HSEsol predicts that LuAu₄Sn [No. 191] has a theoretical band gap of 0.00 eV.

MACE-MPA-0 (machine-learned potential) gives K₃CdH₅ [No. 140] a formation energy per atom of -0.23 eV per atom.

DFT-HSE06 predicts that Pb₂STe [No. 166] has a theoretical minimum direct band gap of 0.954 eV.

rVV10 predicts that W2Mo2S7Se [P3m1] has a direction-averaged hole mass mh (harmonic mean) of 0.990 m₀, a modulus of rigidity (Hill average) of 36.70 GPa, a Young's modulus (Voigt–Reuss–Hill average) of 90.84 GPa, an elastic modulus C11 of 210.1 GPa and an elastic modulus C12 of 51.97 GPa.

DFT-HSE06 gives AgTlTe2 [C2/m] a theoretical band gap of 0.00 eV. Measurements on AgTlTe2 (phase not stated) find a band gap of 0.6 eV.

DFT-HSE06 predicts that NiAg₂In [No. 139] has a lowest optical phonon frequency at Γ (imaginary shown as negative) of 77.45 1/cm.

DFT-r2SCAN predicts that Sn₃Si₂C₃ [No. 42] has a lowest optical phonon frequency at Γ (imaginary shown as negative) of -101.3 1/cm.

DFT-PBEsol gives Sr2Hg4AlInSi2 [C2] a compression modulus of 57 GPa.

PET-OMat-S (machine-learned potential) predicts that D023 Pd₃In (+1% strain applied along the [001] axis) has an E_strain of 0.349 meV per atom and a σ (uniaxial, tension positive) of 0.671 GPa.

DFT-HSE06 gives c-boron nitride (under +2.25% shear between [110] and [001]) a theoretical band gap of 5.74 eV. In experiments on unstrained BN (zincblende, F-43m), the band gap is 6.4 eV (300 K).

DFT-r2SCAN gives WRuIrCo [No. 47] a theoretical band gap of 0.00 eV.

DFT (LDA) gives Ti2ZnPb [P4/mmm] a density of states N(E) averaged over approximately EF ± 0.2 eV of 0.775 states/eV per atom and a mean magnitude of the group velocity on the Fermi surface of 3.581 10⁵ m/s.

DFT-PBEsol predicts that MgAgCu [P4/nmm] (remark: doubtful: it relaxed to a cell whose proportions differ from the given one's by over 8%; without LO-TO splitting) has a highest optical phonon frequency at Γ of 271 1/cm.

DFT-HSE06 gives AuAsTe₄ [No. 12] a mean atomic volume of 26.4 Å³ per atom.

DFT-HSE06 predicts that ZrTiN₂ [No. 164] has a theoretical band gap of 0.00 eV.

DFT-r2SCAN gives Pd2Cl5F3 [Cm] a ρ of 3.849 g/cc, an avg. NN distance rNN of 2.115 Å, a unit cell dimension a of 9.582 Å, a lattice parameter b of 7.722 Å, a cell parameter along the c axis of 7.011 Å and a lattice angle β of the conventional cell of 132.0 deg.

DFT-HSE06 predicts that Rb₂ZnBr₄ (rubidium tetrabromozincate) [No. 139] has a formation energy per atom of -1.54 eV per atom.

DFT-PBEsol gives BaCaAu₂ [No. 123] (remark: doubtful) a mean magnitude of the group velocity on the Fermi surface of 4.831 10⁵ m/s.

DFT-HSE06 predicts that Lu2BiPO6 [R3m] (remark: doubtful: it includes the strain energy of another functional's geometry) has a formation energy per atom of -2.55 eV per atom.

DFT-PBEsol gives BaAg₂HfSeS₃ [No. 1] a mean atomic volume of 24.7 Å³ per atom.

DFT-HSE06 predicts that CsVCl₆ [No. 216] has a theoretical minimum direct band gap of 2.184 eV.

B3PW91 gives Na₄BaAs₂ [No. 166] a theoretical minimum direct band gap of 1.512 eV.

DFT-PBEsol gives Rb₃AuI₄ [No. 65] a direction-averaged hole mass mh (harmonic mean) of 1.171 m₀, a modulus of rigidity (Hill average) of 3.06 GPa, a Young's modulus (Voigt–Reuss–Hill average) of 7.97 GPa, a Poisson's ratio (Voigt–Reuss–Hill average) of 0.302 and a longitudinal wave velocity of the polycrystalline aggregate of 1.598 km/s.

DFT-HSE06 predicts that MgMoO₄ (magnesium molybdate) [No. 63] has a theoretical band gap of 5.39 eV. In experiments on MgMoO4 (C2/m), the optical gap is 4.97 eV (the energy at which the edge's Urbach tails converge, from 100 to 500 K, by optical absorption, on a single crystal).

DFT-r2SCAN predicts that Rb₄AuCl₃ [No. 65] has a formation energy per atom of -1.73 eV per atom.

DFT-r2SCAN gives Ba₂IrZnO₆ [No. 225] (under biaxial strain of -1% in the (001) plane) (remark: not the ground state) a net spin moment of 0.30 μB per atom.

DFT-r2SCAN predicts that TaRuFe₄ [No. 216] (remark: doubtful) has a lowest optical phonon frequency at Γ (imaginary shown as negative) of 132.4 1/cm.

BEEF-vdW predicts that Na2Bi2O2SSe [P4mm] has a theoretical band gap of 0.89 eV.

DFT-HSE06 gives NbOsSb [No. 216] a theoretical band gap of 0.96 eV.

DFT-r2SCAN predicts that WPd2Ag [P4/mmm] (+1.5% biaxial strain in the (001) plane, other dimensions held) (remark: without LO-TO splitting) has a highest optical phonon frequency at Γ of 199 1/cm.

DFT-r2SCAN gives Nb₅Cu [No. 65] (in the unit cell of V₅Cu) a density of states N(E) averaged over approximately EF ± 0.2 eV of 0.742 states/eV per atom.

DFT (LDA) gives HfAuCuIn [F-43m] (remark: without LO-TO splitting) a highest optical phonon frequency at Γ of 146 1/cm.